First-principles data

Crystal, Space group, Case, expt., Theory, Remark, Result
silicon(IV) oxide, "Ima2, No. 46", -0.8% biaxial strain in the (001) plane, -, DFT-PBEsol, doubtful, harmonic mean of the directional hole effective masses 3.550 mₑ
AgLaNCl, "R3m, No. 160", -, -, DFT (r2SCAN), -, harmonic mean of the directional hole effective masses 1.242 mₑ
ordered GaAs0.25P0.75, "P-43m, No. 215", +1.2% uniaxial strain along [110], -, DFT-PBE, -, harmonic mean of the directional hole effective masses 0.158 mₑ; energy difference ΔE with respect to the unstrained lattice 1.092 meV/atom; stress along the uniaxial loading direction (positive for tension) 1.447 GPa
Sn4S2SeTe, "Pm, No. 6", -, -, DFT (LDA), -, harmonic mean of the directional hole effective masses 0.734 mₑ
Al5P4As, Imm2, -, -, DFT-PBE, -, harmonic mean of the directional hole effective masses 0.448 mₑ
tetragonal barium metatitanate, -, "+3% biaxial strain in the (100) plane, other dimensions held", -, DFT-PBEsol, doubtful, harmonic mean of the directional hole effective masses 1.238 mₑ; energy difference ΔE with respect to the unstrained lattice 18.97 meV/atom
HfZrTi2O8, "C222, No. 21", -, -, PW91, doubtful, harmonic mean of the directional hole effective masses 2.674 mₑ
Pb3ZrTi2O9, "Pm, No. 6", -0.5% uniaxial strain along [010], -, DFT (r2SCAN), doubtful, harmonic mean of the directional hole effective masses 0.563 mₑ
cubic CsPbBr3, Pm-3m, at 2 GPa, "CsPbBr3 (Pnma) at ambient pressure: hole mass 0.24 m_e (single crystal, angle-resolved photoelectron spectroscopy), Young's modulus 15.8 GPa", DFT-PBE, -, harmonic mean of the directional hole effective masses 0.131 mₑ; shear modulus (VRH average) 9.72 GPa; Hill-averaged Young's modulus 26.09 GPa; elastic stiffness coefficient c11 62.61 GPa; elastic stiffness coefficient c12 9.87 GPa
Sc3Ga2AlN6, "Cm, No. 8", -0.8% biaxial strain in the (100) plane, -, AM05, -, harmonic mean of the directional hole effective masses 0.847 mₑ
CdSn3O4, "P4mm, No. 99", -, -, r²SCAN+D3(BJ), -, harmonic mean of the directional hole effective masses 0.918 mₑ
TlGaS2, P-6m2, -, -, PBE+D3(BJ), doubtful: the gap is so narrow that the bands may be inverted, harmonic mean of the directional hole effective masses 0.125 mₑ